{"formula": "Ge3Sn2SiN8", "sg": "C2", "xc": "GGA-PBEsol", "average distance between Si and its 4 nearest neighbours [Å]": 1.759, "average distance between Sn and its 4 nearest neighbours [Å]": 2.038}
{"formula": "Li2NbBiO6(11-20) slab", "sg": "R-3", "case": "slab thickness = 7.9 Å", "xc": "GGA-PBEsol", "EA [eV]": 6.19}
{"formula": "LiAlO2", "sg": "P41212", "case": "(001) surface, 6.3 Å film", "xc": "HSE06@PBE", "valence band maximum below the vacuum level [eV]": 7.67}
{"formula": "ScAlO3(11-20) slab", "sg": "R3m", "case": "slab thickness = 8.0 Å", "xc": "GGA-PBEsol", "surface energy σ [J m⁻²]": 1.36}
{"formula": "M'-YTaO4", "sg": "P2/c", "xc": "HSE", "calculated electronic band gap [eV]": 5.63, "experiment": "optical gap 5.1 eV (at an unstated temperature, from absorption and luminescence, on a powder)"}
{"formula": "C49 TiSi2(001) slab", "case": "slab thickness = 8.9 Å", "xc": "revPBE", "remark": "doubtful: it includes the strain energy of another functional's geometry", "surface energy σ [J m⁻²]": 1.44}
{"formula": "δ-TaNi3(100) slab", "case": "slab thickness = 8.4 Å", "xc": "GGA-PBEsol", "surface energy σ [J m⁻²]": 2.57}
{"formula": "SiO2", "sg": "Fddd", "case": "neutral Si vacancy (V_Si), supercell of 36 atoms", "xc": "HSE06@PBE", "calculated largest Eg near the Fermi energy [eV]": 3.837, "calculated energy of the lowest unoccupied state relative to the highest occupied state [eV]": 1.378, "net spin magnetic moment per cell [μB]": 4, "maximum local spin moment [μB]": 0.583, "experiment": "undoped SiO2 (amorphous, fused silica): band gap 9.0 eV (298 K)"}